Calculated properties

MoF5 in C2/m
functional: r²SCAN0
cell volume per atom: 14.8 Å³/atom
experiment: volume = 14.65 Å³/atom (diffraction)